First-principles data

Calculations on Sc4GaGeC2 [P-6m2, hexagonal] with DFT-r2SCAN yield an interband ε_2 at 0.5 eV of 8.2, an interband ε_2 at 0.75 eV of 10, an interband ε_2 at 1 eV of 14, an interband ε_2 at 1.25 eV of 16, an interband ε_2 at 1.5 eV of 20 and an interband ε_2 at 2 eV of 14.
With r²SCAN+rVV10, we obtain for La2SnBi4 intermetallic [I4/mmm, tetragonal] a 400–700 nm absorption cross section per volume of a sphere in water in the small-particle limit of 17 μm²/μm³ and a 700–1350 nm absorption cross section per volume of a sphere in water in the small-particle limit of 5.5 μm²/μm³.
Calculations on CrSi2-type tantalum digermanide with DFT-r2SCAN yield an average Bader volume per Ta atom of 14.8 Å³ and an average Bader volume per Ge atom of 16.7 Å³.
Calculations on SrMn(AsO4)2 [C2/m, monoclinic] with r²SCAN+SOC yield a magnetocrystalline anisotropy K of 0.045 MJ/m³ and a MCA energy of 0.045 meV per magnetic atom.
With r²SCAN+rVV10, we obtain for Tl2CeCu2Se4 [C2/m] a principal EFG component V_zz at the Tl site of -2.51 ×10²¹ V/m², a (V_xx − V_yy)/V_zz at the Tl site of 0.01, a principal EFG component V_zz at the Cu site of 0.98 ×10²¹ V/m², a (V_xx − V_yy)/V_zz at the Cu site of 0.71, an unsigned quadrupole coupling constant (QCC) of Cu of 5.23 MHz and a position of the highest-frequency peak in the copper NQR spectrum of 2.82 MHz.
Calculations on the sodium thallium mercury fluoride Na2TlHgF8 [P-1, triclinic] with DFT-r2SCAN yield a magnitude of the Hg spin magnetic moment with spin-orbit coupling of 0.32 μB.
With r²SCAN+U shifted to the HSE06 gap, we obtain for BaV(AsO4)2 [C2/m, monoclinic] a refractive index at 589 nm nearly normal to the ac plane of 1.88, a n at 589 nm along the indicatrix axis 14° from the crystallographic c axis of 1.89 and a refractive index at 589 nm for light polarized at 19° to a of 1.96.
With r²SCAN+rVV10, we obtain for C2H5IN6PbS [P21/c, monoclinic] a volume per atom of 14 Å3/atom. As measured, it has a volume of 13.80 Å³/atom (293 K, diffraction).